Simulation summary

compound  symmetry  case  method  result  experiment
cubic BaF2  Fm-3m  -  PBEsol  cell parameter a 6.166 Å; calculated density 4.968 g/cm3; mean distance to the closest neighbouring atom 2.670 Å; shortest Ba–neighbor distance in the first coordination shell 2.670 Å; maximum first-shell Ba–neighbour separation r_max 2.670 Å  a = 6.2 Å, density = 4.893 g/cm³ (cubic, 298 K)
AlSb  F-43m  at 4 GPa  PBEsol  cell parameter a 6.037 Å; calculated density 4.490 g/cm3; mean distance to the closest neighbouring atom 2.614 Å; shortest Sb–neighbor distance in the first coordination shell 2.614 Å; maximum first-shell Sb–neighbour separation r_max 2.614 Å; volume change -6.236 %  AlSb (zincblende, F-43m) at ambient pressure: a = 6.14 Å (298 K), density = 4.22 g/cm³
VWSi₄  #123  -  PBEsol  cell parameter a 3.158 Å; c 7.784 Å; calculated density 7.426 g/cm3; mean distance to the closest neighbouring atom 2.540 Å  -
TaNb₂CN₂  #187  -  PBEsol  cell parameter a 2.962 Å; c 8.561 Å; calculated density 10.38 g/cm3; mean distance to the closest neighbouring atom 2.211 Å  -
rock-salt NbC  Fm-3m  at 7.5 GPa  PBEsol  cell parameter a 4.417 Å; calculated density 8.088 g/cm3; mean distance to the closest neighbouring atom 2.208 Å; shortest Nb–neighbor distance in the first coordination shell 2.208 Å; maximum first-shell Nb–neighbour separation r_max 2.208 Å; volume change -2.212 %  NbC (Fm-3m) at ambient pressure: density = 7.6 g/cm³ (given as specific gravity); NbC (NaCl type, Fm-3m) at ambient pressure: a = 4.471 Å (powder, 301 K, X-ray diffraction)
shandite Ni₃Sn₂S₂  -  -  PBEsol  cell parameter a 5.424 Å; c 13.03 Å; calculated density 7.168 g/cm3; mean distance to the closest neighbouring atom 2.315 Å; shortest Ni–neighbor distance in the first coordination shell 2.163 Å; maximum first-shell Ni–neighbour separation r_max 2.163 Å  a = 5.465, c = 13.196 Å (powder X-ray diffraction), density = 6.97 g/cm³ (rhombohedral, calculated from X-ray cell)
ZnSe  -  P = 2 GPa  PBEsol  cell parameter a 5.577 Å; calculated density 5.527 g/cm3; mean distance to the closest neighbouring atom 2.415 Å; shortest Zn–neighbor distance in the first coordination shell 2.415 Å; maximum first-shell Zn–neighbour separation r_max 2.415 Å; volume change -2.794 %  ZnSe (cF8, F-43m) at ambient pressure: a = 5.66 Å; ZnSe (cubic, F-43m) at ambient pressure: density = 5.26 g/cm³
Sr3NBi  Pm-3m  -  PBEsol  cell parameter a 5.180 Å; calculated density 5.806 g/cm3; mean distance to the closest neighbouring atom 2.804 Å  a = 5.207 Å (cubic antiperovskite)